GaFeCaO4 (#63) was studied in PBEsol, where its theoretical largest spacing between adjacent energy levels near the Fermi level equals 1.283 eV and its theoretical energy gap between occupied and unoccupied states equals 1.283 eV. Within DSH, P on the Te site (5-fold site) in SnBa2Te3 (#2) (site fraction 1/18) is found to have a theoretical largest spacing between adjacent energy levels near the Fermi level of 1.254 eV, a theoretical energy gap between occupied and unoccupied states of 1.055 eV, a net spin magnetic moment per cell of 1 Bohr magnetons and a largest on-site spin moment of 0.210 Bohr magnetons. Sb on the S site in ordered W0.5Mo0.5S0.5Se1.5 (#25) (site fraction 1/8) was studied in HSE06+D3(BJ), where its theoretical largest spacing between adjacent energy levels near the Fermi level equals 0.930 eV and its theoretical energy gap between occupied and unoccupied states equals 0.000 eV. In experiments on SnTe (Fm-3m), the band gap is 0.18 eV (NaCl type, at L). Within HSE06, rock-salt stannous telluride is found to have a theoretical largest spacing between adjacent energy levels near the Fermi level of 0.264 eV and a theoretical energy gap between occupied and unoccupied states of 0.264 eV. In the lab, P3N5 (amorphous) shows an optical gap of 5.1 eV (film, approximate value). As on the P site (site 1 of 2) in alpha-phosphorus(V) nitride (#15) (site fraction 1/12) was studied in HSE06, where its theoretical largest spacing between adjacent energy levels near the Fermi level equals 4.998 eV and its theoretical energy gap between occupied and unoccupied states equals 4.998 eV. Within HSEsol, Ti on the Ac site in AcNa2RbI6 (#146) (site fraction 1/4) (remark: doubtful) is found to have a theoretical largest spacing between adjacent energy levels near the Fermi level of 2.468 eV. Ag on the Mg site (site 1 of 2) in ordered Mg0.375Cd0.375Zn0.25S (#81) (site fraction 1/6) was studied in PBEsol, where its theoretical largest spacing between adjacent energy levels near the Fermi level equals 1.475 eV and its theoretical energy gap between occupied and unoccupied states equals 0.000 eV. A neutral Na interstitial in PuNa3O4 (#69) (32-atom supercell) was studied in HSE06, where its theoretical largest spacing between adjacent energy levels near the Fermi level equals 0.816 eV, its theoretical energy gap between occupied and unoccupied states equals 0.579 eV, its net spin magnetic moment per cell equals 13 Bohr magnetons and its largest on-site spin moment equals 3.765 Bohr magnetons. S on the As site in Al3In3P2As4 (#21) (with 25% sulfur) was studied in optB88-vdW, where its theoretical largest spacing between adjacent energy levels near the Fermi level equals 0.923 eV and its theoretical energy gap between occupied and unoccupied states equals 0.000 eV. Bi substituting for Sn in BaSn3O4 (P-62c) (1 in 12) was studied in HSE06 (remark: doubtful: a hybrid seldom loses a moment, so this one has probably kept a false state from its start), where its theoretical largest spacing between adjacent energy levels near the Fermi level equals 1.451 eV, its theoretical energy gap between occupied and unoccupied states equals 0.000 eV, its net spin magnetic moment per cell equals 0.000 Bohr magnetons and its largest on-site spin moment equals 0.000 Bohr magnetons. A sheet of Pb3CdSSe3 was studied in HISS, where its theoretical largest spacing between adjacent energy levels near the Fermi level equals 1.935 eV and its theoretical energy gap between occupied and unoccupied states equals 1.935 eV. Br on the I site (6-fold site) in HgAgSI (#51) (site fraction 1/8) was studied in SOGGA, where its theoretical largest spacing between adjacent energy levels near the Fermi level equals 1.227 eV and its theoretical energy gap between occupied and unoccupied states equals 1.227 eV. Within r2SCAN, N on the C site (next to 4 Si) in TiSi4C5 (#44) (site fraction 1/25) is found to have a theoretical largest spacing between adjacent energy levels near the Fermi level of 1.517 eV and a theoretical energy gap between occupied and unoccupied states of 0.000 eV. Within HSE06, ordered In0.875Ga0.125P0.375As0.625 (#1) is found to have a theoretical largest spacing between adjacent energy levels near the Fermi level of 0.780 eV and a theoretical energy gap between occupied and unoccupied states of 0.780 eV. Lu2Sn2O7 (lutetium stannate) (#227) was studied in DD-PBE0, where its theoretical largest spacing between adjacent energy levels near the Fermi level equals 5.040 eV and its theoretical energy gap between occupied and unoccupied states equals 5.040 eV. Within DD-RSH-CAM, ZrCdRbF7 (#63) is found to have a theoretical largest spacing between adjacent energy levels near the Fermi level of 11.66 eV and a theoretical energy gap between occupied and unoccupied states of 11.66 eV. Within DSH, a neutral Ge-on-Mg antisite in Y2MgGeO6 (#148) (40-atom supercell) is found to have a theoretical largest spacing between adjacent energy levels near the Fermi level of 4.804 eV and a theoretical energy gap between occupied and unoccupied states of 4.804 eV. Experiment gives undoped Cu2GeS3 (Cc) a band gap of 1.65 eV (powder, 295 K, quantum-efficiency edge). Se on the S site (site 1 of 3) in Cu2GeS3 (copper germanium sulphide) (#43) (site fraction 1/12) was studied in GW (G₀W₀@r2SCAN), where its theoretical largest spacing between adjacent energy levels near the Fermi level equals 0.418 eV and its theoretical energy gap between occupied and unoccupied states equals 0.418 eV. ordered AlAs0.75Sb0.25 (#8) was studied in HSE06, where its theoretical largest spacing between adjacent energy levels near the Fermi level equals 1.787 eV and its theoretical energy gap between occupied and unoccupied states equals 1.787 eV. Within HSE06, B7P3As2Sb2 (#160) is found to have a theoretical largest spacing between adjacent energy levels near the Fermi level of 0.747 eV and a theoretical energy gap between occupied and unoccupied states of 0.747 eV. Experimentally, MgGeO3 (Pbca) has an optical gap of 5.68 eV (polycrystal, 295 K, diffuse reflectance). clinoenstatite-type magnesium metagermanate was studied in optB86b-vdW, where its theoretical largest spacing between adjacent energy levels near the Fermi level equals 2.858 eV and its theoretical energy gap between occupied and unoccupied states equals 2.858 eV. A neutral Zn-on-Be antisite in ZnBe2BaB2O6F2 (#147) (42-atom supercell) was studied in r2SCAN+rVV10, where its theoretical largest spacing between adjacent energy levels near the Fermi level equals 5.513 eV and its theoretical energy gap between occupied and unoccupied states equals 5.513 eV. When GaAs0.25Sb0.75 (alloy, F-43m) is measured, the band gap is 0.68 eV (polycrystal, 300 K, optical). Within HSE06, Ga4AsSb3 (P-4m2) is found to have a theoretical largest spacing between adjacent energy levels near the Fermi level of 0.689 eV and a theoretical energy gap between occupied and unoccupied states of 0.689 eV. A neutral vacant In site (next to 2 As and 2 P) in ordered InP0.4As0.4Sb0.2 (#8) (30-atom supercell) was studied in r2SCAN, where its theoretical largest spacing between adjacent energy levels near the Fermi level equals 0.402 eV and its theoretical energy gap between occupied and unoccupied states equals 0.000 eV. Within PBE0@PBE, Sn2Rb2O3 (#166) is found to have a theoretical largest spacing between adjacent energy levels near the Fermi level of 2.416 eV and a theoretical energy gap between occupied and unoccupied states of 2.416 eV. Measurements on undoped Mg2SiO4 (forsterite, olivine, Pnma) find a band gap of 8.8 eV (approximate). Au on the Si site in Mg2SiO4 (dimagnesium silicate) (#227) (site fraction 1/8) was studied in r2SCAN, where its theoretical largest spacing between adjacent energy levels near the Fermi level equals 3.673 eV and its theoretical energy gap between occupied and unoccupied states equals 1.113 eV. Measurements on undoped MgSiP2 (chalcopyrite, I-42d) find a band gap of 2.34 eV (UV-vis-NIR transmittance). Ge substituting for P in chalcopyrite MgSiP2 (I-42d) (1 in 20) was studied in DD-r2SCANH, where its theoretical largest spacing between adjacent energy levels near the Fermi level equals 1.398 eV, its theoretical energy gap between occupied and unoccupied states equals 1.398 eV, its net spin magnetic moment per cell equals 1 Bohr magnetons and its largest on-site spin moment equals 0.261 Bohr magnetons. As measured, undoped SnPSe3 (Pc) has a band gap of 2.0 eV (77 K). Te on the Se site (site 6 of 6) in SnPSe3 (#7) (with 4.17% tellurium) was studied in r2SCAN (remark: doubtful: the cells may differ in a second way, such as a distortion that only some of them made, so their differences needn't come from the stated change), where its theoretical largest spacing between adjacent energy levels near the Fermi level equals 1.365 eV and its theoretical energy gap between occupied and unoccupied states equals 1.365 eV. Within LDA, Cl on the O site in CoCdC2O6 (#148) (site fraction 1/24) is found to have a theoretical largest spacing between adjacent energy levels near the Fermi level of 0.875 eV and a theoretical energy gap between occupied and unoccupied states of 0.000 eV. Within r2SCAN+D3(BJ), Sb on the As site (site 1 of 2) in Ga3P2As (#146) (site fraction 1/4) is found to have a theoretical largest spacing between adjacent energy levels near the Fermi level of 1.179 eV and a theoretical energy gap between occupied and unoccupied states of 1.179 eV. Experiment gives undoped CdSnO3 (Pnma) an optical gap of 3.0 eV (at an unstated temperature). Vanadium on the Sn site in CdSnO3 (cadmium metastannate) (#62) (site fraction 1/8) was studied in HSE06 (remark: doubtful), where its theoretical largest spacing between adjacent energy levels near the Fermi level equals 2.158 eV. ThBaK2S4 (#10) was studied in OFR2, where its theoretical largest spacing between adjacent energy levels near the Fermi level equals 2.448 eV and its theoretical energy gap between occupied and unoccupied states equals 2.448 eV.